DFT (PBEsol) predicts that Mo2Nb2TiN5 [P3m1] has a volume of 10.1 Å³ per atom. DFT (PBEsol) predicts that Al3Cu2ZnZrSc2 [Amm2] has a volume of 16.6 Å³ per atom. rev-vdW-DF2 predicts that Sn2GeSi9 [P3m1] has a volume of 22.9 Å³ per atom. HISS gives NbTaHfC2 [C2] a volume of 13.6 Å³ per atom. DFT-LDA gives InGaTeS2 [Cmc21] a volume of 24.4 Å³ per atom. PBEsol+D3 gives CNH6F [R3m] a volume of 7.9 Å³ per atom. DFT-LDA gives Rh5Ti [Cmmm] (-1% uniaxial deformation along [001]) a volume of 13.4 Å³ per atom. DFT-LDA predicts that Al2CoY [Cmcm] has a volume of 16.6 Å³ per atom. DFT (r2SCAN) gives Ru2VTa [P4/mmm] a volume of 14.6 Å³ per atom. DFT (PBEsol) predicts that Hg3S2Te [P3m1] has a volume of 28.2 Å³ per atom. DFT (r2SCAN) gives Tl4As3Bi [P-43m] a volume of 33.3 Å³ per atom. SG4 gives TlZnSr4 [P4/mmm] a volume of 37.6 Å³ per atom. DFT (PBEsol) predicts that ordered Mg0.5Zn0.5S [Pmc21] has a volume of 20.9 Å³ per atom. N12 predicts that AlHfSi [P3212] has a volume of 16.7 Å³ per atom. DFT (r2SCAN) predicts that SnLi2K2Se4 [C2/m] has a volume of 24.9 Å³ per atom. hybrid DFT (HSE06) gives AlGa2B3N2P4 [Cm] ((001) biaxial strain, ε = -0.75%) a volume of 13.0 Å³ per atom. r2SCAN+rVV10 predicts that Sn8Au2NiCo [I4/mmm] has a volume of 22.2 Å³ per atom. r2SCAN-L predicts that InAl2N3 [P3m1] (-1% uniaxial strain along [0001]) has a volume of 12.0 Å³ per atom. DFT (PBEsol) gives ordered Al0.5Ga1.5Se3 [Cm] a volume of 27.4 Å³ per atom. DFT (PBEsol) predicts that CsRb2AgF4 [Imm2] has a volume of 21.5 Å³ per atom. DFT (PBEsol) predicts that Ti4AlGeN2 [P-6m2] has a volume of 12.7 Å³ per atom. vdW-DF3-opt1 gives ZnAlBO4 [I-4] (at 4 GPa) a volume of 9.9 Å³ per atom. PET-OMAD-S (machine-learned potential) predicts that Hg3La2Sr [P4/mmm] has a volume of 28.8 Å³ per atom. DFT (r2SCAN) predicts that ordered Ge0.25Si0.75 [P2/m] ((010) biaxial strain, ε = -0.5%) has a volume of 20.6 Å³ per atom. DFT-LDA predicts that InMnVH6 [P312] (remark: doubtful) has a volume of 9.5 Å³ per atom. DFT-LDA gives In3AlP3As [Pm] a volume of 24.0 Å³ per atom. In the lab, CdHgO2 (C2/m) shows a volume of 15.04 Å³/atom (diffraction). vdW-DF2 gives CdHgO2 [P63/mmc] a volume of 18.4 Å³ per atom. SCAN predicts that Al6CuRh [Fm-3m] has a volume of 14.3 Å³ per atom. PET-OMAD-S+D3(BJ) (machine-learned potential) predicts that Li2BaCdSb2 [C2/m] has a volume of 23.6 Å³ per atom. Experiment gives LaC2 (I4/mmm) a volume of 16.95 Å³/atom (diffraction). hybrid DFT (HSE06) gives lanthanum carbide [Fmmm] a volume of 17.0 Å³ per atom. DFT (PBEsol) predicts that MoZr2 [Fmmm] has a volume of 19.4 Å³ per atom. PET-OMAD-S (machine-learned potential) gives In4BPSb4 [R3m] a volume of 29.1 Å³ per atom.